Sn2STe (Amm2, orthorhombic) / B3LYP / computed smallest direct gap 1.252 eV
CaSiOSe2 (P2_12_12_1, orthorhombic) / r²SCANh / computed smallest direct gap 4.417 eV
Tl3AsSe3 (R3m, rhombohedral), ε_[1-100] = +2.25%, uniaxial / WC / computed smallest direct gap 0.544 eV; vs observed: unstrained Tl3AsSe3 (R3m): band gap = 1.3 eV
C8H6S2 (P2_1/c, monoclinic) / r²SCAN+rVV10 / computed smallest direct gap 2.788 eV
PbBeSTe (I-4m2, tetragonal) / PBEsol / computed smallest direct gap 0.798 eV
BeZnSe2 (Cm), +1.6% uniaxial strain along [010], other dimensions held / HSE06 / computed smallest direct gap 3.447 eV / energy relative to the unstrained structure 1.872 meV atom⁻¹ / uniaxial stress (+ tensile, − compressive) 1.972 GPa
HfZrTiSe6 (P312) / HSE06+D3 / computed smallest direct gap 1.384 eV
Cd2Si2Sb3P (C2, monoclinic) / HSE06 / computed smallest direct gap 1.122 eV / direction-averaged hole mass m_h (harmonic mean) 0.150 m0
TlYbBr3 (Pm-3m, cubic), in the unit cell of CsYbBr3 / HSE06 (remark: 4f levels left out) / computed smallest direct gap 4.757 eV / Voigt–Reuss–Hill shear modulus 10.39 GPa / VRH Young's modulus 26.58 GPa / elastic tensor component C11 46.49 GPa / elastic tensor component C12 6.87 GPa / elastic tensor component C44 6.54 GPa
C8H6Br4 (P-1, triclinic), 4 GPa / HSE06+D3 / computed smallest direct gap 4.094 eV
NaBaCoH6 (F-43m, cubic) / M05 / computed smallest direct gap 4.856 eV
ZnAs2Te (R3m, rhombohedral), ε_biax = +1% in the (0001) plane / LC-ωPBE / computed smallest direct gap 4.759 eV
rutile-type PdF2 (P42/mnm), started as rutile / HSE12s (remark: doubtful) / computed smallest direct gap 0.788 eV
CsSrCO3F (P-6m2, hexagonal), ε_biax = -1% in the (11-20) plane / rev-vdW-DF2 / computed smallest direct gap 4.056 eV
K6H2ClF3 (Cm, monoclinic) / HSE06 / computed smallest direct gap 4.719 eV / Voigt–Reuss–Hill shear modulus 12.50 GPa / VRH Young's modulus 31.19 GPa / Poisson's ratio (Voigt–Reuss–Hill average) 0.247 / polycrystalline P-wave velocity 4.287 km s⁻¹ / transverse acoustic velocity v_T in polycrystalline form 2.484 km s⁻¹
Li2SnF6 (R3, rhombohedral), in the unit cell of Li2PbF6 / HSE06 / computed smallest direct gap 7.852 eV
urea (CH4N2O) (P-421m), at 3 GPa / HSE06+D3 / computed smallest direct gap 6.890 eV / direction-averaged hole mass m_h (harmonic mean) 4.415 m0; vs observed: CH4N2O (P-421m) at ambient pressure: optical gap = 6.18 eV (optical data)
delafossite CuAlO2 (R-3m, rhombohedral), ε_[0001] = +1%, uniaxial / LDA / computed smallest direct gap 2.567 eV
AsSeF (P6_3mc, hexagonal) / WC / computed smallest direct gap 1.244 eV
Mg2ZrPbO6 (R3, rhombohedral) / SCAN / computed smallest direct gap 2.707 eV
Ca4BiS2Cl (I4/mmm, tetragonal) / HSE06 / computed smallest direct gap 1.975 eV / Voigt–Reuss–Hill shear modulus 29.34 GPa / VRH Young's modulus 71.98 GPa / elastic tensor component C11 100.9 GPa / elastic tensor component C12 18.30 GPa / elastic tensor component C13 18.05 GPa
RbPbRhF6 (F-43m, cubic), 4 GPa / HSE06 / computed smallest direct gap 4.285 eV / direction-averaged hole mass m_h (harmonic mean) 5.306 m0
Rb4KNaAs2 (P-6m2) / HSE06 / computed smallest direct gap 0.577 eV
AsS2 (C2/m, monoclinic), ε_[010] = -1%, uniaxial / rev-vdW-DF2 / computed smallest direct gap 1.059 eV